Computed values

Crystal; Space group; expt.; Theory; Theoretical band gap [eV]
Lu2O2(SeO3); Cc; -; DFT-HSE06; 4.68
Na2OsVO6; P21/c, no. 14; -; DFT-r2SCAN; 0.00
SrTa2O3(BO3)2; R32, no. 155; -; DD-r²SCANH with spin-orbit coupling; 6.67
Ca3Ti2O7; I4/mmm; Ca3Ti2O7 (Cmc21): band gap 3.94 eV (single crystal, 300 K, optical absorption); DFT-HSE06; 3.40